DFT results

According to rVV10, CdSn<sub>5</sub>S<sub>6</sub> (Pm, no. 6) has an energy of formation of -0.60 eV/atom.
At the SevenNet-0 (machine-learned potential) level, monoclinic ZrO<sub>2</sub> (P2<sub>1</sub>/c, no. 14) (-2% strain applied along the [001] axis) shows a volume of 12.1 Å³/atom. In the lab, unstrained ZrO2 (P21/c) shows a volume of 11.73 Å³/atom (298 K, diffraction).
At the DFT (PBE) level, K2PtC2 (P-3m1) (remark: doubtful) shows a hole mass (harmonic mean over directions) of 0.488 m_e.
At the DFT-LDA level, SnGeGaSb<sub>3</sub>Te<sub>8</sub> (Pm, no. 6) (+2.4% strain applied along the [010] axis) (remark: doubtful) shows an energy relative to the unstrained cell of 2.366 meV/atom.
According to GLLB-SC, W<sub>2</sub>Mo<sub>2</sub>Se<sub>3</sub>Te<sub>5</sub> (P3m1, no. 156) (remark: doubtful: the gap is so narrow that the bands may be inverted) has a hole mass (harmonic mean over directions) of 0.696 m_e.
At the DFT (PBEsol) level, InGaAlN<sub>3</sub> (Imm2, no. 44) shows a volume of 12.3 Å³/atom.
According to PBEsol0, a two-dimensional (2D) nanosheet of SnS<sub>2</sub> (uniaxially strained by +1% along a shortest lattice vector) has an electron affinity of 4.75 eV.
According to r2SCAN meta-GGA, NaBe<sub>2</sub>BO<sub>3</sub>F<sub>2</sub> (R32, no. 155) (remark: doubtful: it relaxed to a cell whose proportions differ from the given one's by over 8%) has an energy of formation of -3.00 eV/atom.